Computed values

1. NbP (I41md): LDA c44 113.3 GPa, VRH Poisson's ratio 0.266, isotropic aggregate VP 7.383 km s⁻¹, speed of sound (shear waves, polycrystal) 4.167 km s⁻¹, Debye temperature derived from elastic moduli 556.3 K [experiment: C44 109 GPa (tetragonal non-centrosymmetric, single crystal, 77 K, ultrasound pulse-echo)]
2. 2H-WSSe: PBE+D3(BJ) mean atomic volume 19 Å^3/atom